First-principles data

crystal  symmetry  lab value  functional  volume [Å³/atom]
Ti3HgN  Pm-3m  -  r2SCAN  14.4
hexagonal sodium sulfide (Na2S)  P63/mmc  Na2S (Fm-3m): volume = 23.39 Å³/atom (diffraction)  r2SCAN  20.1
TlTaS3  Pnma  volume = 22.97 Å³/atom (diffraction)  r2SCAN+rVV10  23.0
tetragonal Bi2CoTi4  I4/mcm  -  PBE  19.5
cubic In7Au4  P-43m  -  r2SCAN  25.1
orthorhombic BiTlO2  Pmc21  -  r2SCAN+rVV10  19.6
trigonal Cr2YO6  P-31m  -  r2SCAN  11.2
scheelite-type strontium chromate  -  SrCrO4 (P21/c): volume = 14.26 Å³/atom (diffraction)  PBE  14.3